DFT results

cubic SnSi (F-43m, no. 216), Ge dopant on a Sn site, 1 out of 16 / PBE+D3 (remark: doubtful: it includes the strain energy of another functional's geometry) / substitution energy -0.1 eV
CoAgAl2 (P4/mmm), under -2.4% of biaxial strain in the (001) plane (on the ordered crystal's own axes) / PBE / density of states within about 0.4 eV of the Fermi level 0.389 states/eV per atom / spin polarisation near the Fermi level 12.73 % / largest spin moment on one atom 0.411 μB
rhombohedral In2SeS (R3m, no. 160), 2D form, 2 ML / LDA (remark: doubtful) / ionization energy 5.9 eV
layered alpha-lithium aluminate, neutral Li vacancy, 28-atom supercell under -0.75% (0001) biaxial strain ({111} of the parent cubic lattice), pure-element chemical potentials / r²SCAN+D4 (remark: doubtful: it includes the strain energy of another functional's geometry) / formation energy 5.5 eV
Au3CuIn2 (P4mm), (110) surface, 7.5 Å film / r²SCAN+D4 (remark: doubtful: it includes the strain energy of another functional's geometry) / surface energy 0.7 J/m2
delta-molybdenum mononitride (P63mc, no. 186), neutral O interstitial, 32 atoms per supercell / PBE / density of states within about 0.4 eV of the Fermi level 0.425 states/eV per atom
rosiaite-type strontium metaantimonate(10-11), 14.0 Å thick / PBEsol / surface energy 0.9 J/m2
rhombohedral ScZnInO4 (R3m, no. 160) / PBEsol / mean electron effective mass 0.26 m_e
hexagonal Y2ScAlO6 (P-6m2, no. 187) / PBEsol / lattice constant a 3.510 Å / lattice constant c 11.73 Å
BaPtSi3 (I4mm), neutral Si-on-Pt antisite, 25-atom cell / PBE / density of states within about 0.4 eV of the Fermi level 0.270 states/eV per atom
Sb2SeTe2 (R3m) / PBE+D3(BJ) / lattice constant a 4.195 Å / lattice constant c 29.06 Å / density 6.497 g/cm³ / mean distance to the nearest neighbour 2.953 Å / mean spacing of the layers 9.688 Å
monoclinic Al5P4As (Cm, no. 8), neutral P-on-Al antisite defect (next to 2 As and 2 P), 30 atoms per supercell / PBE / calculated widest gap near the Fermi level 0.956 eV / calculated gap between filled and empty levels 0.104 eV
PtPdSi2 (Pmn21), Ga substituting for Si (site 2 of 2), 6.25% Ga / PBEsol / density of states within about 0.4 eV of the Fermi level 0.247 states/eV per atom
monoclinic YSc2AlN4(0 1 0) (C2/m, no. 12), 6.4 Å thick / PBE / mean distance to the nearest neighbour 2.007 Å / distance between the film's outermost nuclei 5.174 Å / shortest distance between two atoms 1.878 Å
monoclinic Y2Sc2InN5(1 0 0) (C2/m, no. 12), 14.1 Å thick / LDA / mean distance to the nearest neighbour 2.176 Å / distance between the film's outermost nuclei 12.82 Å / shortest distance between two atoms 1.988 Å
rhombohedral GaAlN2(11-20) (R3m, no. 160), 9.5 Å thick / PBE / surface energy 2.0 J/m2
α-quartz silica(10-10) (P3221, no. 154), 11.4 Å thick / WC / calculated band gap 2.6 eV; vs measured: bulk SiO2 (quartz, P3121): band gap = 9.0 eV (approximate)
monoclinic BaMoP2O8 (C2/m, no. 12) / PBEsol / net magnetic moment 0.2 μB/atom
orthorhombic In2Al3P5(1 0 0) (Imm2, no. 44), 4.0 Å thick / PBE (remark: doubtful: it includes the strain energy of another functional's geometry) / surface energy 0.6 J/m2
triclinic silver orthovanadate (P-1, no. 2), F dopant on an O site (3-fold site), 1 out of 16 / vdW-DF-cx / calculated widest gap near the Fermi level 0.652 eV / calculated gap between filled and empty levels 0.000 eV
hexagonal MoSSe (P63mc, no. 186), 2D form, 2 ML / PBE+D3(BJ) / cleavage energy 0.6 J/m2
CuAl2-type chromium diantimonide(1 0 1), 8.6 Å thick / LDA / work function 4.6 eV
monoclinic Sb8SeS11 (Pm, no. 6) / PBE+D3(BJ) / formation energy -0.4 eV/atom
orthorhombic Li4C2P3N (Amm2, no. 38) / PET-OMat-S (machine-learned potential) / formation energy -0.2 eV/atom
orthorhombic BiCrS2Br2 (Pmm2, no. 25), 2D form, 2 ML / vdW-DF2 (remark: doubtful: differences from other cells or methods may come from unequal k-meshes, smearings or other settings) / density of states within about 0.2 eV of the Fermi level 0.221 states/eV per atom
half-Heusler LuNiSb (F-43m), (110) surface, 6.6 Å film / PBEsol / mean distance to the nearest neighbour 2.593 Å / distance between the film's outermost nuclei 4.623 Å / shortest distance between two atoms 2.530 Å
cuprite (cuprous oxide), (1 1 1)-oriented surface, 7.3 Å thick / PBEsol+U / ionization energy 5.2 eV; vs measured: ionisation energy = 5.62 eV (cuprite, simple cubic, (111) face, 300 K, photoemission with 6 eV laser light)
monoclinic GeSi2(0 0 1) (C2/m, no. 12), H-terminated 22.5 Å slab / PBE / surface energy relative to the bulk and H2 molecules 0.369 J/m²
orthorhombic calcium diantimonide (Cmcm, no. 63), neutral O interstitial, 30 atoms per supercell / PBEsol / largest shift of a host atom 0.298 Å
hafnium carbide, (001) slab, ca. 12 Å thick, outermost hafnium exchanged for niobium / PBE / density of states within about 0.2 eV of the Fermi level 0.175 states/eV per atom
rhombohedral PbCdSSe(11-20) (R3m, no. 160), 10.6 Å thick / PBE / electron affinity 3.6 eV
hexagonal HfMoN2 (P-6m2, no. 187) / r2SCAN / formation energy -1.1 eV/atom